First-principles data

## Nb3B4 (Immm)
r2SCAN results
lattice constant a: 3.145 Å
lattice constant b: 3.302 Å
lattice constant c: 14.10 Å
density: 7.304 g/cm³
mean distance to the nearest neighbour: 2.071 Å
experiment: a = 3.137, b = 3.305, c = 14.82 Å (diffraction, on the paper's own axes), density = 7.33 g/cm³ (D7b, orthorhombic)

## MgAg2F8 (I422)
vdW-DF-cx results
volume: 13.1 Å³/atom

## K2NiF4-type Ca2SiO4 (I4/mmm), at 4 GPa
PBEsol results
hole mass (harmonic mean over directions): 1.052 m_e

## Hf2MnSe3S3 (Cm)
HISS results
largest spin moment on one atom: 3.905 μB

## Sc2STe2 (R-3m), -0.8% biaxial strain in the (0001) plane
r2SCAN+rVV10 results
density of states within about 0.2 eV of the Fermi level: 0.070 states/eV per atom
energy relative to the unstrained cell: 1.310 meV/atom
mean in-plane stress, positive in tension: -0.849 GPa

## TaNb7 (Immm)
PET-MAD-S 1.6 (machine-learned potential) results
volume: 18.2 Å³/atom

## AgCu7 (P-6m2)
SevenNet-0 (machine-learned potential) results
bulk modulus: 111 GPa

## Ta5WMn4 (P4/mmm), at 3 GPa
PBEsol results
calculated band gap: 0.00 eV

## CrIn2Se2S2 (Imma), no spin
vdW-DF2 results
remark: doubtful: it includes the strain energy of another functional's geometry
energy relative to the ferromagnetic start: 1187 meV per Cr atom

## SnReS4 (C2/m), at 6 GPa
r2SCAN+rVV10 results
lattice constant a: 11.88 Å
lattice constant b: 3.313 Å
lattice constant c: 6.416 Å
density: 6.572 g/cm³
mean distance to the nearest neighbour: 2.390 Å
shortest distance from Re to its first shell of neighbours: 2.333 Å

## HfSiO4 (Cmmm)
HSE12s results
calculated band gap: 3.83 eV
experiment: HfSiO4 (amorphous): band gap = 6.0 eV

## Li3Au8 (C2/m)
SevenNet-0 (machine-learned potential) results
lowest optical phonon at the zone centre (negative if imaginary): 31.21 cm⁻¹

## Cs2RbRhO6 (Fm-3m)
PET-OMat-S (machine-learned potential) results
bulk modulus: 28 GPa

## SiSb4Se7 (P-3m1)
rVV10 results
volume: 27.0 Å³/atom

## NiCo2HfO6 (R3), +2.4% biaxial strain in the (0001) plane
r2SCAN results
net magnetic moment: 0.20 μB/atom

## ZrTaNb6 (Amm2)
PBEsol results
density of states within about 0.2 eV of the Fermi level: 1.566 states/eV per atom

## Sc2Se3 (Fddd), -1.5% uniaxial strain along [001]
BEEF-vdW results
hole mass (harmonic mean over directions): 0.322 m_e
energy relative to the unstrained cell: 1.555 meV/atom
uniaxial stress, positive in tension: -1.302 GPa

## WMoSSe3 (P21/m), at 1 GPa
vdW-DF-cx results
calculated band gap: 0.79 eV

## C14H20MnN2O10 (P-1)
PBEsol+SOC results
net magnetic moment: 0.11 μB/atom

## NaBeAs (P6_3/mmc), -2% biaxial strain in the (10-10) plane
r2SCAN results
remark: without LO-TO splitting
highest zone-center phonon frequency: 610 cm-1

## Sr2Ta2O7 (Cmc2_1), +3% biaxial strain in the (001) plane
r2SCAN results
energy relative to the unstrained cell: 21.27 meV/atom
mean in-plane stress, positive in tension: 8.069 GPa

## SrCa2MoN4 (Pmn2_1)
HSE06 results
formation energy: -1.01 eV/atom

## SrZrO3 (R3c), on the lattice of SrTiO3
PBEsol results
mean distance to the nearest neighbour: 2.051 Å
mean distance from the Zr site to its 6 nearest neighbours: 1.997 Å

## Mg2LaNi9 (R-3m)
PBEsol+U+SOC results
remark: doubtful
largest spin moment on one atom: 0.239 μB

## Pd2ZrPb3 (Fmm2)
PBEsol results
bulk modulus: 93 GPa

## Sr3Ag2Zn2P4 (P-3m1), +2.4% biaxial strain in the (10-10) plane
PBEsol results
volume: 22.3 Å³/atom

## Ti2W2AgCu5 (P4mm)
PET-OMat-S (machine-learned potential) results
formation energy: 0.12 eV/atom

## MgZn3C4N8 (R-3m)
PET-MAD-S 1.6 (machine-learned potential) results
bulk modulus: 114 GPa

## K2ScRuO6 (Fm-3m)
PBEsol results
volume: 12.4 Å³/atom

## Ga5N2PBi2 (R3m)
PET-MAD-S 1.6 (machine-learned potential) results
volume: 20.1 Å³/atom

## Ti2SiMoC4 (C2/m)
r2SCAN results
density of states within about 0.2 eV of the Fermi level: 0.293 states/eV per atom
shear modulus (Hill average): 189.0 GPa
Young's modulus (Hill average): 461.8 GPa
Poisson's ratio (Hill average): 0.222
longitudinal speed of sound in a polycrystal: 9.633 km/s
transverse speed of sound in a polycrystal: 5.760 km/s

## Lu2Zr2S7 (Fd-3m)
LDA results
calculated band gap: 0.30 eV